First-principles data

[PET-OMAD-S (machine-learned potential)] chalcopyrite LiInTe2 (I-42d): atomic volume = 32.4 Å3/atom
[MACE-MPA-0+D3(BJ) (machine-learned potential)] zinc-blende CdO: atomic volume = 16.7 Å3/atom [experiment: CdO (Fm-3m): volume 12.94 Å³/atom (diffraction)]
[r²SCAN+D4] In2PN (P-4m2): atomic volume = 20.1 Å3/atom
[PET-OMat-S+D3(BJ) (machine-learned potential)] Ga3Al5Sb8 (Cm): atomic volume = 29.0 Å3/atom